Simulation summary

r2SCAN+rVV10 predicts that Ba2MnTeO6 [Fm-3m] (-1.5% biaxial strain parallel to (001)) (remark: not the ground state) has a maximum site-projected spin moment of 4.330 Bohr magnetons. In experiments on unstrained Ba2MnTeO6 (Fm-3m), the ordered moment is 4.34 μB (for Mn, 2.1 K, neutron powder diffraction). mBEEF predicts that Na2InRhCl6 [R3] (on the lattice of Na2LiRhCl6) has a maximum site-projected spin moment of 1.711 Bohr magnetons. r2SCAN+rVV10 gives MnMg3Se4 [P-42m] a maximum site-projected spin moment of 4.460 Bohr magnetons. LAK gives LiFeF6 [R-3] a maximum site-projected spin moment of 2.570 Bohr magnetons.